1. BaCdPt<sub>2</sub>O<sub>6</sub> (Amm2, #38): DD-r²SCANH computed band gap 2.20 eV
2. strontium zincate (SrZnO<sub>2</sub>) (R-3m, #166), -2% equibiaxial strain in (10-10): r²SCAN+D4 lowest ω<sub>opt</sub>(Γ) (< 0 if imaginary) 116.5 cm^-1, relative permittivity ε<sub>r</sub> (electronic contribution, averaged over directions) 3.224, zero-frequency electronic refractive index (directional average) 1.796
3. tetragonal lanthanum orthoniobate, uniaxial [001] strain of +3%, laterally clamped: SOGGA total energy per atom referenced to zero strain 5.348 meV per atom, uniaxial stress (tension positive) 4.511 GPa
4. Ag<sub>2</sub>ZnCd (I-4m2, #119), constrained to the Ag<sub>2</sub>ZnIn lattice: HSE03 density of states N(E) averaged over approximately E<sub>F</sub> ± 0.2 eV 0.256 states/eV per atom, average Fermi velocity 14.36 10⁵ m/s
5. YScPd<sub>2</sub> (Fm-3m, #225), constrained to the YScCu<sub>2</sub> lattice: DFT-PBEsol density of states N(E) averaged over approximately E<sub>F</sub> ± 0.2 eV 0.658 states/eV per atom, average Fermi velocity 6.044 10⁵ m/s, Drude ħω_p (rms average over x, y and z) 6.558 eV, direction-averaged resistivity scaling figure of merit (ρ<sub>0λ</sub>) 8.029 10⁻¹⁶ Ω m²
6. iron disilicide (FeSi<sub>2</sub>) (P4/mmm, #123), -2.4% biaxial (001) strain at constant perpendicular cell length: DFT (LDA) lowest ω<sub>opt</sub>(Γ) (< 0 if imaginary) 245.6 cm^-1
7. AuAsTe<sub>4</sub> (C2/m, #12), uniaxially strained by -0.75% along [100]: hybrid DFT (HSE06) average volume per atom 26.4 Å^3/atom
8. wurtzite AlAs (P63mc), at 1 GPa: DFT (r2SCAN) (remark: without LO-TO splitting) highest-frequency Γ mode without LO–TO splitting 371 cm^-1; vs observed: AlAs (zinc blende, F-43m) at ambient pressure: highest zone-centre phonon 363 cm⁻¹ (Raman)